First-principles data

crystal, space group, system, lab value, functional, cell volume per atom [Å³/atom]
Ti3ZnAlIn, I4/mmm, -, -, OFR2, 16.4
HfZrTiSe6, P312, at 1 GPa, -, HSE06+D3(BJ), 22.1
NbFe4, I4/mmm, -, -, PBEsol, 12.2
Y-Zn-In compound YZnIn2, #12, -, -, r2SCAN+D3(BJ)-ATM, 22.1
Ag-Ga compound Ag3Ga, #221, ε_biax = +1.6% in the (111) plane, -, LDA, 16.1
Al2ZnGeN4, #6, -, -, optB86b-vdW, 11.2
Ti-Cr-Mo compound Ti2Cr3Mo, #166, -, -, LDA, 13.5
B3N2As, #119, -, -, r²SCAN, 8.2
InGaSb2, R3m, -, -, r2SCAN+SOC, 32.0
lithium calcium antimonide (Li4CaSb2), #166, -, -, optB88-vdW, 22.0
hafnium tantalum carbide (HfTa5C6), #164, -, -, r²SCAN, 11.3
HfAgPO5, #15, -, -, PBEsol, 13.2
LaSnSbO6, P312, -, -, HSE06, 14.2
hafnium titanium sulfide (HfTiS4), #74, -, -, PBEsol, 20.3
Sr-Co-Al compound SrCo2Al9, #191, -, -, r²SCAN, 17.3
lanthanum indium telluride (LaInTe2), #160, under uniaxial strain of -2% in the [11-20] direction, -, PET-MAD-S 1.6 (machine-learned potential), 38.0
ZrGeO4, #88, ε_biax = +0.75% in the (001) plane, unstrained ZrGeO4 (I41/a): volume = 10.41 Å³/atom (diffraction), r²SCAN, 10.6
Zn2Cd2SSe3, #160, -, -, r2SCAN+D3(BJ)+SOC, 24.4
Ca2STe, #166, -, -, HSE06, 27.6
Pb4Se3Te, Cmmm, -, -, LDA, 28.3
Ba-Al-In compound BaAlIn3, #107, -, -, r2SCAN+rVV10, 27.8
sodium lithium lanthanum phosphide (NaLi2LaP2), #164, -, -, PET-OMat-S (machine-learned potential), 19.2
BaTeF6, #12, -, BaTeF6 (Fdd2): volume = 16.11 Å³/atom (diffraction), r²SCAN, 25.4
AuSeCl, P-1, -, -, rVV10, 27.2
Ga4InSb2P3, #8, -, -, PET-MAD-S 1.6+D3(BJ) (machine-learned potential), 24.1
Hf-Ti-Au compound HfTiAu2, #99, -, -, r²SCAN, 18.1
Ga, #166, under 2 GPa pressure, "Ga (Cmcm) at ambient pressure: volume = 18.63 Å³/atom (220 K, diffraction)", LDA, 20.4
Mg-Pd-Ag compound Mg2PdAg, #225, -, -, EAM (force field), 18.8
Ti-Ni-In-Bi compound Ti2Ni2InBi, #122, -, -, PBEsol+U, 17.0
Ga2PN, #123, ε_biax = -2.4% in the (001) plane, -, LAK, 13.2
beryllium zinc sulfide (BeZnS2), #115, -, -, mBEEF, 16.9
V2RhGa, P4/mmm, -, -, MS-PBEl, 13.5